Ti2NbCAs2 [P3m1], Bi substituting for Ti (6-fold site), 1 in 8; DFT-PBEsol; unit-cell edge length a 3.265 Å; c-axis length 9.882 Å; average distance from the dopant site to its 6 nearest neighbors 2.883 Å; change in average atomic volume 4.028 %
α-FeBiO3; DFT-r2SCAN; unit-cell edge length a 5.578 Å; c-axis length 13.87 Å; vs experiment: a = 5.579, c = 13.869 Å (298 K, diffraction)
Ti2NbCN2 [P3m1]; DFT-r2SCAN; unit-cell edge length a 3.058 Å; c-axis length 7.514 Å
CuLa2O4 [Fmmm]; DFT-PBEsol; unit-cell edge length a 5.602 Å; b 5.607 Å; c-axis length 12.51 Å; crystallographic density Dx 6.853 g/cm^3; avg. NN distance rNN 2.195 Å; avg. distance from Cu to its 4 NNs 1.982 Å; vs experiment: a = 5.365, b = 5.409, c = 13.17 Å (diffraction, on the paper's own axes); CuLa2O4 (Cmce): density = 7.03 g/cm³ (single crystal, annealed in N2)
ZrHfN2 [P-6m2]; DFT-PBE; unit-cell edge length a 3.174 Å; c-axis length 5.471 Å; crystallographic density Dx 10.36 g/cm^3; avg. NN distance rNN 2.281 Å; minimum interatomic distance 2.275 Å
4H-ZnS [P63mc], Cd substituting for Zn (CdZn) (site 1 of 2), 1 of 16 replaced; DFT-PBEsol; unit-cell edge length a 3.807 Å; c-axis length 12.46 Å; average distance from the dopant site to its 4 nearest neighbors 2.473 Å; change in average atomic volume 1.513 %
GaTe, S substituting for Te (STe) in a sheet, 1 of 18 replaced; DFT-PBEsol; unit-cell edge length a 4.032 Å; thickness excluding van der Waals radii 5.130 Å; average distance from the dopant site to its 3 nearest neighbors 2.395 Å; ΔA_atom/A_atom -1.288 %
Al4ZnCu [I422]; DFT-PBE; unit-cell edge length a 6.178 Å; c-axis length 4.933 Å
Cd3Hg3Se5Te [P3m1], In substituting for Hg (site 1 of 3), 11.1% In; DFT-r2SCAN; unit-cell edge length a 4.433 Å; c-axis length 21.54 Å; average distance from the dopant site to its 4 nearest neighbors 2.750 Å; change in average atomic volume 0.824 %
PdPtSe2S2 [P21/c]; DFT (LDA); unit-cell edge length a 7.728 Å; b 5.486 Å; c-axis length 5.617 Å; crystallographic density Dx 7.304 g/cm^3; avg. NN distance rNN 2.288 Å; β angle of the conventional unit cell 91.42 deg
Y3BePS4 [P-43m], Se substituting for P (SeP), 1 of 4 replaced; DFT-PBE; unit-cell edge length a 5.885 Å; average distance from the dopant site to its 10 nearest neighbors 3.027 Å; change in average atomic volume 0.657 %
Al6NbTa [C2/m]; DFT-PBEsol; unit-cell edge length a 9.361 Å; b 3.829 Å; c-axis length 7.661 Å
MgZnO2 [Pmma], Al substituting for Zn, under +2% of biaxial strain in the (100) plane ({0001} on the underlying hexagonal axes), 12.5% Al; PBE+D3(BJ); unit-cell edge length a 4.238 Å; b 3.559 Å; c-axis length 6.126 Å; average distance from the dopant site to its 5 nearest neighbors 1.901 Å; change in average atomic volume -0.102 %
InGaSeTe [R3m], Pb substituting for Ga, 25% Pb; r2SCAN+D3(BJ); unit-cell edge length a 4.128 Å; average distance from the dopant site to its 4 nearest neighbors 2.878 Å; change in average atomic volume 5.072 %
alpha-SnO, In substituting for Sn (InSn), with 25% indium; r2SCAN+D3(BJ); unit-cell edge length a 3.754 Å; c-axis length 4.647 Å; average distance from the dopant site to its 4 nearest neighbors 2.257 Å; change in average atomic volume -4.976 %
ZnMg3S4 [P-6m2], Li substituting for Zn (LiZn), 1 of 4 replaced; DFT-PBEsol; unit-cell edge length a 4.231 Å; c-axis length 10.57 Å; average distance from the dopant site to its 5 nearest neighbors 2.588 Å; change in average atomic volume 0.429 %
rutile-type RuO2, Cl substituting for O (ClO), with 6.25% chlorine; DFT-PBEsol; unit-cell edge length a 4.535 Å; c-axis length 3.118 Å; average distance from the dopant site to its 3 nearest neighbors 2.201 Å; change in average atomic volume 3.851 %
Pt, substitutional Au impurity (AuPt), 1 of 27 replaced; DFT-PBE; unit-cell edge length a 3.973 Å; average distance from the dopant site to its 12 nearest neighbors 2.818 Å; change in average atomic volume 0.504 %
AlScO3 [R3c], Mg substituting for Al (MgAl), 1 of 8 replaced; DFT-PBE; unit-cell edge length a 5.140 Å; c-axis length 13.44 Å; average distance from the dopant site to its 6 nearest neighbors 2.072 Å; change in average atomic volume 1.989 %
Ni6PtFe [Fm-3m], Co substituting for Fe (CoFe), 1 of 4 replaced; DFT-PBEsol; unit-cell edge length a 7.099 Å; average distance from the dopant site to its 12 nearest neighbors 2.504 Å; change in average atomic volume -0.208 %
B3NP2 [Imm2]; DFT-r2SCAN; unit-cell edge length a 3.009 Å; b 9.035 Å; c-axis length 4.244 Å; crystallographic density Dx 3.119 g/cm^3; avg. NN distance rNN 1.724 Å; minimum interatomic distance 1.584 Å
MnSb [P63/mmc]; DFT-PBEsol; unit-cell edge length a 3.991 Å; c-axis length 5.447 Å; crystallographic density Dx 7.811 g/cm^3; avg. NN distance rNN 2.676 Å; minimum interatomic distance 2.676 Å; vs experiment: a = 4.12, c = 5.784 Å (NiAs type), density = 6.9 g/cm³ (hexagonal, 298 K)
Co2SrAs2 [I4/mmm]; DFT-PBEsol; unit-cell edge length a 3.909 Å; c-axis length 11.43 Å; vs experiment: a = 3.947 Å (ThCr2Si2-type tetragonal, 300 K, powder XRD)
Al4TeSeS2, two-dimensional (2D) nanosheet; DFT-r2SCAN; unit-cell edge length a 3.753 Å; b 6.455 Å; thickness excluding van der Waals radii 5.157 Å